DFT results

GaSCl (Amm2) / DFT (LDA) (remark: doubtful: it relaxed to a cell whose proportions differ from the given one's by over 8%) / volume: 23.2 Å^3/atom
Bi₂Ca₂O₇ (C2/m, monoclinic) / SevenNet-0 (machine-learned potential) / volume: 18.3 Å^3/atom
AlMgNi₂ (P4/mmm, tetragonal) / DFT (r2SCAN) / volume: 12.7 Å^3/atom
Cu₃Ga₅Ru (I4̄m2, tetragonal), at 20 GPa / DFT-PBEsol / volume: 13.5 Å^3/atom
HfS₆Se₂Sn₃ (P3m1, trigonal) / HSE06+D3 / volume: 24.2 Å^3/atom
BrClCsO₈Rb (R3m, rhombohedral) / DFT (LDA) / volume: 16.9 Å^3/atom
chalcopyrite copper indium disulfide, +2% uniaxial strain along [100] / DFT-PBEsol / volume: 20.9 Å^3/atom; vs observed: unstrained CuInS2 (I-42d): volume 21.20 Å³/atom (diffraction)
KAu2PO4 (I-42m) / DFT (r2SCAN) / volume: 14.5 Å^3/atom